formula & symmetry & system & theory & remark & result & lab value \\
\hline
Cs2GeF6 & Fm-3m & electrons & HSE06 + SOC & - & Seebeck coefficient α for a doping density of 1e+18/cm³ at 300 K -419 μV/K; Seebeck coefficient α for a doping density of 1e+19/cm³ at 300 K -227 μV/K; Seebeck coefficient α for a doping density of 1e+20/cm³ at 300 K -76 μV/K & - \\
Chevrel-phase YMo$_{6}$S$_{8}$ & R-3, rhombohedral & Y 3d core level, reference: yttrium, in space group 194 & r2SCAN & - & E$_{B}$ referred to the Fermi level 157.54 eV; binding energy shift ΔE$_{B}$ 1.74 eV; initial-state CLS 1.18 eV; screening contribution to the core-level shift 0.56 eV & - \\
ZrSnF6 & P2/c & - & HSE06 & - & high-frequency dielectric constant 2.95; refractive index 1.72; n$_{max}$ − n$_{min}$ 0.075; sub-bandgap reflectance 0.070; electronic polarizability α$_{e}$ 10.1 Å³ per formula unit & - \\
FePdTeO$_{6}$ & P4$_{2}$nm, tetragonal & - & PBEsol+U & without LO-TO splitting & ω$_{max}$(Γ) 677 1/cm & - \\
ZnGa$_{2}$SiAs$_{4}$ & I-42m, tetragonal & - & HSE06 + SOC & - & intrinsic thermopower at 900 K with a scattering rate proportional to the density of states -667 μV/K & - \\
SiS2-type BeBr$_{2}$ & - & - & r2SCAN+rVV10 & - & average volume per atom 26 Å3/atom & volume = 26.77 Å³/atom (diffraction) \\
kröhnkite-type Na$_{2}$Mn(SO$_{4}$)$_{2}$·2H$_{2}$O & - & - & r2SCAN+U & - & H a-axis RMS displacement at 298 K 0.176 angstrom; r.m.s. amplitude of vibration of hydrogen parallel to the b axis at 298 K 0.157 angstrom; rms thermal displacement of H atoms parallel to c at 298 K 0.180 angstrom; S a-axis RMS displacement at 298 K 0.099 angstrom; r.m.s. amplitude of vibration of sulfur parallel to the b axis at 298 K 0.102 angstrom; rms thermal displacement of S atoms parallel to c at 298 K 0.090 angstrom & - \\
Li$_{2}$SnTeO$_{6}$ & Pnn2, orthorhombic & - & r2SCAN & - & elastic stiffness C44 70.8 GPa; elastic stiffness C55 79.3 GPa; elastic stiffness C66 44.3 GPa & - \\